{"compound": "As1 P1 Sb2 Sc4", "space_group": "P-3m1", "method": "SevenNet-0 (machine-learned potential)", "atomic volume [Å3/atom]": 22.4}
{"compound": "Cd1 Cu2 Hf1 Se4", "space_group": "I-42m", "system": "-0.5% uniaxial strain along [001]", "method": "r2SCAN", "E(ε) − E(0) [meV per atom]": 0.086, "uniaxial stress σ (positive in tension) [GPa]": -0.174}
{"compound": "Ca1 Cu2 Se2", "space_group": "P-3m1", "method": "LDA+U", "harmonic mean of the directional hole effective masses [m_0]": 0.246}
{"compound": "barium titanate (BaTiO3)", "space_group": "Amm2", "system": "+4.5% shear strain between [010] and [100]", "method": "revTPSS", "remark": "doubtful", "harmonic mean of the directional hole effective masses [m_0]": 0.570, "E(ε) − E(0) [meV per atom]": 9.931, "stress in shear [GPa]": 5.572}
{"compound": "Ge6 Mo1 W2", "space_group": "C222", "method": "HSE06", "E_form [eV per atom]": 0.06}
{"compound": "Hf1 Mo1 S8 Sn2", "space_group": "C2/m", "system": "+1.6% biaxial strain in the (001) plane", "method": "r2SCAN", "density of states within about 0.4 eV of the Fermi energy [states/eV per atom]": 0.440, "E(ε) − E(0) [meV per atom]": 3.305, "mean biaxial stress (tension positive) [GPa]": 1.481}
{"compound": "cobalt disilicide (CoSi2)", "space_group": "Pnnm", "expt.": "CoSi2 (CaF2 type, Fm-3m): formation enthalpy = -23.6 kcal/mol (298 K)", "method": "OFR2", "E_form [eV per atom]": -0.18}
{"compound": "As4 Cu2 Mg2 Sr3", "space_group": "P-3m1", "method": "WC", "electron effective mass [m_0]": 0.58}
{"compound": "Mo3 S2 Se6 V1", "space_group": "P3m1", "system": "on the lattice of Hf3VS2Se6", "method": "rev-vdW-DF2", "density of states within about 0.4 eV of the Fermi energy [states/eV per atom]": 0.852, "spin polarization around the Fermi energy [%]": 23.22, "maximum local spin moment [μB]": 1.316}
{"compound": "Mn3 Sn1", "space_group": "Fm-3m", "expt.": "Mn3 Sn1 (P63/mmc): ordered moment = 3 μB (for Mn, by neutron diffraction)", "method": "BEEF-vdW", "remark": "not the ground state", "density of states within about 0.2 eV of the Fermi energy [states/eV per atom]": 0.876, "average vF [10⁵ m/s]": 2.109, "spin polarization around the Fermi energy [%]": 42.44, "maximum local spin moment [μB]": 2.886, "relative energy vs. the P63/mmc polymorph [meV per atom]": 60.12}
{"compound": "Na1 Sb1 Te2", "space_group": "R3m", "method": "WC", "remark": "doubtful: it includes the strain energy of another functional's geometry", "E_form [eV per atom]": -0.42}
{"compound": "Ba2MnB2O6", "space_group": "C2/m", "system": "spins ferromagnetic", "method": "HSE06", "calculated band gap [eV]": 4.70}